{"formula": "RuRhAl2", "sg": "P4/mmm, #123", "xc": "vdW-DF-cx", "electronic DOS in a window of about ±0.2 eV centered on the Fermi energy [states/eV per atom]": 0.401, "mean Fermi velocity ⟨vF⟩ [10⁵ m/s]": 5.824}
{"formula": "In3Ga2AlN6", "sg": "P3m1, #156", "xc": "r2SCAN", "hole effective mass (harmonic mean over directions) [mₑ]": 0.369, "Hill shear modulus [GPa]": 74.68, "isotropic Young's modulus in the Voigt–Reuss–Hill (VRH) scheme [GPa]": 194.4, "elastic stiffness c11 [GPa]": 265.5, "elastic stiffness c12 [GPa]": 110.5}
{"formula": "NaNbS2", "sg": "P63/mmc", "measured": "volume 17.81 Å³/atom (diffraction)", "xc": "PBE", "average volume per atom [Å3/atom]": 18.0}
{"formula": "Eu4Ag3InAs4", "sg": "P-6m2, #187", "case": "under 1.5 GPa", "xc": "RPBE", "remark": "doubtful", "electronic DOS in a window of about ±0.4 eV centered on the Fermi energy [states/eV per atom]": 0.290, "spin polarization near the Fermi level [%]": 23.98}